First-principles data

| formula | space group | system | method | remark | result | observed |
|---|---|---|---|---|---|---|
| HfRhAs | P-62m | (10-10) surface, 17.2 Å film | r2SCAN meta-GGA | - | surface energy 1.95 J/m2 | - |
| Ag₄Al₃ | I4mm | - | r²SCAN+SOC | - | density of states within about 0.4 eV of the Fermi level 0.319 states/eV per atom | - |
| LiAs | P2₁/c | - | DFT (PBEsol) | - | volume 17.7 Å³/atom | volume 18.01 Å³/atom (diffraction) |
| ordered Sc₂Te₀.₇₅Se₂.₂₅ | C2 | - | MACE-MPA-0 (machine-learned potential) | - | transverse speed of sound in a polycrystal 2.529 km/s; elastic Debye temperature 280.4 K | - |
| RhPtPd₂Ga₂ | Pmc2₁ | (110) face, 3.6 Å thin film | DFT (PBEsol) | - | surface energy 1.91 J/m2 | - |
| RbHS | Cmcm | (100) surface, 12.2 Å film | DFT (PBEsol) | - | ionization potential 4.29 eV | - |
| ZrCoGe | P4/nmm | (100) face, 5.7 Å thin film | MACE-MPA-0 (machine-learned potential) | - | surface energy 2.06 J/m2 | - |
| CdHgSTe | I2₁2₁2₁ | Al incorporated on the Hg sublattice, 1 of 8 replaced | HSE06 hybrid DFT | doubtful: it includes the strain energy of another functional's geometry | substitution energy -0.60 eV | - |
| RhPd | P3m1 | (112̄0) face, 8.1 Å thin film | DFT (PBEsol) | - | work function 4.81 eV | - |
| Nb₂PtNi | P4/mmm | neutral Pt vacancy, 32-atom supercell | HSE06 hybrid DFT | - | density of states within about 0.4 eV of the Fermi level 0.607 states/eV per atom | - |
| Ta3NbMo4 | P4/mmm | Zr substituting for Ta (site 3 of 3), 1 in 12 | r2SCAN meta-GGA | - | lattice constant a 4.558 Å; lattice constant c 6.445 Å; mean distance from the doped site to its 8 nearest neighbours 2.822 Å; change in volume per atom 0.552 % | - |
| CdGa2SnO6 | C2/c | (001) surface, 11.1 Å film | r²SCAN-L | doubtful: it includes the strain energy of another functional's geometry | surface energy 1.11 J/m2 | - |